According to r2SCAN+rVV10, monoclinic Ca2PCl [C2/c, monoclinic] has a me* at 11° from the ab-plane normal of 0.44 m_0, a b-axis electron effective mass of 0.48 m_0 and an effective mass mn* for electrons 11° away from the a axis of 0.51 m_0.
According to r2SCAN, tetragonal La2ScAg3Sn4 intermetallic [P-4m2, tetragonal] has an imaginary part of the interband dielectric function at 0.5 eV of 31, an imaginary part of the interband dielectric function at 0.75 eV of 25, an imaginary part of the interband dielectric function at 1 eV of 24, an imaginary part of the interband dielectric function at 1.25 eV of 27, an imaginary part of the interband dielectric function at 1.5 eV of 22 and an imaginary part of the interband dielectric function at 2 eV of 22.
At the r2SCAN level, tetragonal InPaGe2O8 [I-4m2, tetragonal] shows a density-of-states mass of conduction electrons of 5.2 m_0, an effective density of states for electrons at T = 300 K of 3e+20 cm⁻³, a spacing of the two lowest CBs of 0.11 eV, an effective hole mass of 2.5 m_0, a mh* (DOS) of 7.3 m_0 and a NV (300 K) of 4.9e+20 cm⁻³.
According to r2SCAN, Li2MoO3(TeO3) [P21/c] has an effective mass mn* for electrons 17° away from the a axis of 2.9 m_0, a me* at 17° from the ab-plane normal of 5.2 m_0 and a b-axis electron effective mass of 27 m_0.
According to r2SCAN shifted to the HSE06 gap, monoclinic Ba4O3F2 [C2/m, monoclinic] has a n(589 nm) nearly ⊥ bc of 1.76, a refractive index (589 nm, 7° from c) of 1.76 and a refractive index along the b axis at 589 nm of 1.77.
At the r2SCAN+SOC level, tetragonal NiPd4Ag intermetallic [P4/mmm, tetragonal] shows a m_orb(Ni) for M ∥ c of 0.064 Bohr magnetons and a m_orb(Ni) for M ∥ a of 0.066 Bohr magnetons.
At the r2SCAN level, rhombohedral NiGe64 (nickel germanide) [R-3m, rhombohedral] shows an average Bader volume of Ni of 14.5 Å3 and an average Bader volume of Ge of 22.7 Å3.
According to r2SCAN, orthorhombic Pd2PbBi intermetallic [Cmc21, orthorhombic] has a density of states at the Fermi energy including spin-orbit interaction of 0.37 per eV per atom.
At the r2SCAN level, monoclinic Co6Ga5 intermetallic [C2/m, monoclinic] shows a DOS at EF of 0.31 per eV per atom.
At the r2SCAN level, the 193Ir Mössbauer spectrum of Ir2ZnIn [Fm-3m] shows an Ir isomer shift relative to Ir metal of -1.54 mm/s and a ΔEQ(Ir) of 0.00 mm/s.
At the r2SCAN level, löllingite (FeAs2) shows a B/G of 1.19, a vl of 6.49 km/s, a S-wave velocity VS of 4.09 km/s, a mean acoustic wave velocity of 4.50 km/s, a θD of 543 K and a κL,min of 1.3 W m-1 K-1. In the lab, FeAs2 (Pnnm) shows a Debye temperature of 510 K (single crystal, calorimetric, specific heat).
At the r2SCAN level, tetragonal Sc3MgPd4 intermetallic [I4/mmm, tetragonal] shows a mean imaginary part of the interband dielectric function from 800 to 2500 nm of 24.
According to r2SCAN, monoclinic NiAgZn4 intermetallic [C2/m, monoclinic] has an imaginary part of the interband dielectric function at 0.5 eV of 44, an imaginary part of the interband dielectric function at 0.75 eV of 39, an imaginary part of the interband dielectric function at 1 eV of 31, an imaginary part of the interband dielectric function at 1.25 eV of 23, an imaginary part of the interband dielectric function at 1.5 eV of 16 and an imaginary part of the interband dielectric function at 2 eV of 17.
According to r2SCAN, monoclinic Y5NS5 [C2/m, monoclinic] has an optical absorption per unit volume of a small spherical particle in water between 400 and 700 nm of 7.5 μm²/μm³ and an optical absorption per unit volume of a small spherical particle in water between 700 and 1350 nm of 28 μm²/μm³.
According to r2SCAN, tetragonal VNi4P2 (vanadium nickel phosphide) [P42/mnm, tetragonal] has a DOS at EF of 0.51 per eV per atom.
According to r2SCAN+U, monoclinic SrVSi2O6 [C2/c, monoclinic] has a C11 of 204 GPa, a C12 of 105 GPa, a C13 of 66.9 GPa, a C22 of 186 GPa, a C23 of 62.0 GPa and a C33 of 262 GPa.
At the r2SCAN level, K3AgMg2F9 [C2/m] shows a formation energy from the elements of -3.04 eV per atom.
At the r2SCAN+U level, ZnCoTeO6 [P-31c] shows a paramagnetic Curie–Weiss temperature of -25 K.
According to r2SCAN, orthorhombic Ba2RhPtIn4 intermetallic [Amm2, orthorhombic] has an imaginary part of the interband dielectric function at 3 eV of 11 and an imaginary part of the interband dielectric function at 5 eV of 4.6.
At the r2SCAN level, trigonal Ti8Si2C3N3 [P-3m1, trigonal] shows a NN Ti–C separation of 2.08 Å, a NN Ti–N separation of 2.09 Å and a NN Ti–Si separation of 2.67 Å.
At the r2SCAN+rVV10 level, C12H14O4Zn [Cc] shows a B/G of 1.94, a vl of 4.44 km/s, a S-wave velocity VS of 2.46 km/s, a mean acoustic wave velocity of 2.74 km/s, a θD of 401 K and a κL,min of 1.3 W m-1 K-1.
According to r2SCAN, trigonal Mo2C (molybdenum carbide) [P-3m1, trigonal] has an imaginary part of the interband dielectric function at 0.5 eV of 45, an imaginary part of the interband dielectric function at 0.75 eV of 41, an imaginary part of the interband dielectric function at 1 eV of 29, an imaginary part of the interband dielectric function at 1.25 eV of 31, an imaginary part of the interband dielectric function at 1.5 eV of 41 and an imaginary part of the interband dielectric function at 2 eV of 27.
At the r2SCAN level, orthorhombic LiPd6Be5 intermetallic [Immm, orthorhombic] shows an electric field gradient (EFG) Vzz at lithium nuclei of -0.01 ×10²¹ V/m².
According to r2SCAN+rVV10, cubic Ce4Sb3 (cerium antimonide) [I-43d, cubic] has an atomic volume of 31.4 Å^3/atom.
According to r2SCAN, orthorhombic La2GeSi3 [Imm2, orthorhombic] has an occupation n_4p per Ge atom of 2.8, a mean energy of the filled germanium 4p states measured from the Fermi level of -3.70 eV, an occupation n_3p per Si atom of 2.7 and a mean energy of the filled silicon 3p states measured from the Fermi level of -3.76 eV.
According to r2SCAN, orthorhombic Y4SiSe3 [Cmmm, orthorhombic] has a ρλ product along the least favorable axis of 21.5 ×10⁻¹⁶ Ω m².
According to r2SCAN, tetragonal MnFe4IrSi2 (manganese iron iridium silicide) [P-4m2, tetragonal] has a C11 of 343 GPa, a C12 of 75.1 GPa, a C13 of 174 GPa, a C33 of 224 GPa, a C44 of 128 GPa and a C66 of 15.6 GPa.
At the r2SCAN+U+rVV10 level, triclinic Co(H3PO4)2(H2PO4)2 [P-1, triclinic] shows an opposite-spin valence band edge below the VBM of 0.55 eV and an opposite-spin conduction band edge above the CBM of 1.42 eV.
According to HSE06, monoclinic Sr2ScHfO6 (strontium scandium hafnium oxide) [C2/m, monoclinic] has a computed band gap Eg of 0.00 eV.
At the r2SCAN+SOC level, trigonal SrMg5Sb4 (strontium magnesium antimonide) [P-3m1, trigonal] shows a valence-band spin-splitting energy of 0.00 meV, a valence-band linear Rashba/Dresselhaus spin-splitting coefficient of 0.00 eV Å, a conduction-electron spin splitting of 0.00 meV and a spin-splitting coefficient α for conduction electrons of 0.00 eV Å.
According to r2SCAN, cubic V6RhCu intermetallic [Pm-3, cubic] has an imaginary part of the interband dielectric function at 3 eV of 16 and an imaginary part of the interband dielectric function at 5 eV of 9.0.
At the r2SCAN+U+rVV10 level, rhombohedral AgVI3 (silver vanadium iodide) [R-3, rhombohedral] shows a site-projected magnetic moment of V of 2.70 Bohr magnetons.